First-principles data

r²SCAN gives In₄CdAs₄Se (R3m) a heat of formation of -0.5 eV atom⁻¹.

HSE06+D3 predicts that BTe (Fmm2) has a mass per unit volume of 5.411 g cm⁻³, an average nearest-neighbor distance ⟨dNN⟩ of 1.998 angstrom, a unit-cell edge length a of 3.527 angstrom, a b-axis lattice constant of 15.79 angstrom, a c of 6.101 angstrom and an average Te-site bond length (3 nearest neighbors) of 2.284 angstrom.

PBEsol predicts that BaS₃ (Aea2) (-1.2% uniaxial strain along [010]) has a calculated minimum direct energy gap of 0.963 eV. In the lab, BaS3 (P-421m) shows an optical gap of 2.6 eV (give or take 0.1, at room temperature, from a Tauc plot of transmittance, on a polycrystalline film).

GFN1-xTB (tight binding) gives SnSi7 (R3) an average volume per atom of 21 Å³/atom.

r2SCAN+D4 gives wurtzite SiC a static dielectric constant ε0 of 10. As measured, SiC (alpha, wurtzite, P63mc) has a static permittivity of 10.2 (300 K).

r²SCAN predicts that SnZr₂Mg (P4/mmm) has a compression modulus of 91 GPa.

AM05 gives NiPdHf (I4mm) a calculated band gap of 0.0 eV.

HSE06 gives Ag₄Ta₃Sc (I4mm) (remark: without LO-TO splitting) a highest phonon wavenumber at q = 0 (without LO–TO splitting) of 252 cm⁻¹.